Computed values

* GdBi2O4Cl (P4/mmm), -3% biaxial strain in the (001) plane: r²SCAN atomic volume 16.4 Å³ per atom; vs lab value: unstrained GdBi2O4Cl (P4/mmm): volume 16.75 Å³/atom (diffraction)